With PBE, we obtain for a neutral Ga vacancy in AlGaMgO4 [R3m] (28-atom cell) a calculated widest DOS gap near the Fermi level EF of 2.486 eV and a calculated gap between the highest occupied and lowest unoccupied levels of 0.000 eV.
Calculations on SnSi2CGe2 [Imm2] with MACE-MPA-0 (machine-learned potential) (remark: doubtful: it relaxed to a cell whose proportions differ from the given one's by over 8%) yield a lowest ω_opt(Γ) (< 0 if imaginary) of 64.68 1/cm.
Calculations on a Ga-on-Cd substitution (Ga_{Cd}) (site 1 of 5) in Cd5Zn3S4Se4 [Cm] (Ga doping level: 20%) with PBEsol yield a calculated gap between the highest occupied and lowest unoccupied levels of 0.000 eV.
Calculations on the GdY2N3(11-20) surface [P-3m1] (d_slab = 6.9 Å) with SevenNet-l3i5+D3(BJ) (machine-learned potential) yield a γ_surf of 2.15 J m⁻².
With PBEsol, we obtain for Co4Cu5Si3 [P-43m] a N(E) within ~0.4 eV of EF of 0.798 states/eV per atom.
Calculations on an In-on-Cd substitution (In_{Cd}) (site 3 of 3) in ordered Cd0.5Zn0.5Te [P3m1] (substituted fraction x = 1/9) with LDA (remark: doubtful: it includes the strain energy of another functional's geometry) yield a ΔE_sub of 1.02 eV.
With GFN1-xTB (tight binding), we obtain for a neutral missing C atom (v_{C}) (site 1 of 3) in GeSi8C3 [P3m1] (36 atoms per supercell) a N(E) within ~0.4 eV of EF of 0.216 states/eV per atom.
Calculations on C40 NbSi2 [P6222] with PBE yield a V/N of 14.7 Å³ per atom. In the lab, it shows a volume of 14.60 Å³/atom (diffraction).
With PBEsol, we obtain for the Ta2S5(010) surface [Pmmn] (d_slab = 7.3 Å) an ionisation energy of 5.38 eV.
With PET-OMat-S (machine-learned potential), we obtain for AgPt3Au2 [C2] a speed of sound (shear waves, polycrystal) of 1.425 km/s and a Debye temperature ΘD from the average sound velocity of 188.2 K.
With LDA, we obtain for a sheet of 2H-MoTe2 [P63/mmc] (2 layers) a calculated band gap of 0.89 eV. As measured, MoTe2 (P63/mmc) has an optical gap of 1.1 eV (nanostructure, 1 layer, absorption spectrum).
With PBE, we obtain for the CaTa2O6(100) surface [P42/mnm] (d_slab = 9.8 Å) an electron affinity of 4.56 eV.
Calculations on a Sb-on-Cd substitution (Sb_{Cd}) (site 2 of 3) in Cd3HgS3Se [P3m1] (substituted fraction x = 1/12) with PBE yield a unit-cell parameter a of 4.312 Å, a lattice constant c of 13.87 Å, a ⟨dNN⟩ (dopant site, 4-fold coordination) of 2.680 Å and a per-atom volume change ΔV/V0 of 2.486 %.
With rVV10, we obtain for Sc2Ge2Se2S3 [P3m1] a reciprocal of the direction-averaged inverse hole effective mass of 0.733 m0 and a highest zone-center phonon frequency of the computed cell of 312.8 1/cm.
Calculations on the Co3Pd(100) surface [Imm2] (d_slab = 7.7 Å) with PBE yield a N(E) within ~0.2 eV of EF of 1.050 states/eV per atom, a degree of spin polarisation around EF of -82.66 % and a highest spin moment of any atom of 2.037 Bohr magnetons.
Calculations on the FeCoNi2(110) surface [Pmm2] (d_slab = 8.1 Å) with MEAM (force field) yield a γ_surf of 1.82 J m⁻².
With PBEsol, we obtain for the (11-20) surface of AgAl [P-6m2] (8.9 Å film) (remark: doubtful) a N(E) within ~0.2 eV of EF of 0.432 states/eV per atom.
With LDA, we obtain for NiZnAl4 [I422] (remark: doubtful: it includes the strain energy of another functional's geometry) a ΔEf of -0.25 eV per atom.
Calculations on the ordered In0.5Ga0.5Bi(001) surface [P-4m2] (d_slab = 9.6 Å) with PBEsol (remark: doubtful) yield a N(E) within ~0.2 eV of EF of 0.322 states/eV per atom.
With r2SCAN, we obtain for a Zn-on-Pd substitution (Zn_{Pd}) in La3Pd3As4 [I-43d] (Zn doping level: 8.33%) a N(E) within ~0.4 eV of EF of 0.684 states/eV per atom.
With HSE06@PBE, we obtain for MgZn2S2Se [P3m1] a calculated widest DOS gap near the Fermi level EF of 2.689 eV and a calculated gap between the highest occupied and lowest unoccupied levels of 2.689 eV.
Calculations on SnSi2 [Imm2] with PET-MAD-S 1.6 (machine-learned potential) yield a ΔEf of 0.13 eV per atom.
Calculations on a Mo-on-Ta substitution (Mo_{Ta}) in Ta3CN2 [R32] (substituted fraction x = 1/12) with r2SCAN+SOC (remark: doubtful: it includes the strain energy of another functional's geometry) yield a ΔE_sub of 0.53 eV.
With r2SCAN+D3(BJ), we obtain for a Sn-on-In substitution (Sn_{In}) (site 2 of 2) in InB2N3 [P3m1] (substituted fraction x = 1/8) a ΔE_sub of 0.74 eV.